First-principles data

[r²SCAN] tetragonal MgNiP in No. 129: volume per atom = 14 Å3/atom
[r²SCAN] Fe2Al in I4/mmm (remark: doubtful: it relaxed to a cell whose proportions differ from the given one's by over 8%): volume per atom = 12 Å3/atom
[GFN1-xTB (tight binding)] Mo3SSe4Te in Cm, -1.2% biaxial strain in the (100) plane (remark: doubtful: it relaxed to a cell whose proportions differ from the given one's by over 8%): volume per atom = 19 Å3/atom
[HSE06] monoclinic SrTe2 in No. 15: volume per atom = 37 Å3/atom
[HSE06] monoclinic barium antimonate in No. 12: volume per atom = 16 Å3/atom; vs observed: BaSb2O6 (P-31m): volume 15.59 Å³/atom (294 K, diffraction)
[PET-OMat-S (machine-learned potential)] Y2VIr3 in R-3m: volume per atom = 18 Å3/atom
[LDA+SOC] 6H-SiC in P63mc: volume per atom = 10 Å3/atom; vs observed: volume 10.36 Å³/atom (6-layer polytype, diffraction)
[MACE-MPA-0 (machine-learned potential)] trigonal Ga2Ir2MgY in No. 164, -1% biaxial strain parallel to (0001): volume per atom = 18 Å3/atom
[MACE-MPA-0 (machine-learned potential)] tetragonal Ag2Ga3Ta in No. 99: volume per atom = 17 Å3/atom
[HSE06+D3(BJ)] Hf2SnS2Se4 in P3m1, +1.5% biaxial strain in the (0001) plane: volume per atom = 23 Å3/atom
[PBEsol] tetragonal Br4Cs2I2Te in No. 139: volume per atom = 38 Å3/atom
[PBEsol] MgZn4S3Te2 in Imm2: volume per atom = 23 Å3/atom
[PET-OMAD-S (machine-learned potential)] tetragonal InSc2Zn in No. 123: volume per atom = 20 Å3/atom
[SevenNet-0 (machine-learned potential)] orthorhombic BiNiSe in No. 31: volume per atom = 21 Å3/atom
[PBEsol] Ca2Zn3STe4 in R3m: volume per atom = 31 Å3/atom
[PET-MAD-S 1.6 (machine-learned potential)] Fr3TeSe in P-6 (remark: doubtful): volume per atom = 47 Å3/atom
[r2SCAN-L] MgHf2Ti in P4/mmm: volume per atom = 21 Å3/atom
[optB88-vdW] cubic Au4BaSb in No. 216: volume per atom = 24 Å3/atom
[r²SCAN] CrTiCN in R3m, at 7.5 GPa: volume per atom = 9 Å3/atom
[PBEsol] ZrPd2Cu in I4/mmm: volume per atom = 15 Å3/atom
[rVV10] PbBrI in R-3m, at 2 GPa: volume per atom = 36 Å3/atom
[r²SCAN] cubic CdS4Sr3 in No. 221: volume per atom = 26 Å3/atom
[r2SCAN+SOC] tetragonal AuHf2Mo in No. 123: volume per atom = 19 Å3/atom
[PBEsol] RaSr2Se3 in P-3m1, +2% biaxial strain in the (11-20) plane: volume per atom = 33 Å3/atom